Calculated properties

We ran EAM (force field) on Co (Fm-3m) and found that its mean atomic volume is 11.3 Å^3/atom. In the lab, it shows a volume of 11.17 Å³/atom (diffraction).
When LaYBr3Cl3 (P-6) ((0001) plane strained biaxially by +0.75%) is calculated with PET-MAD-S 1.6 (machine-learned potential), the mean atomic volume is 27.6 Å^3/atom.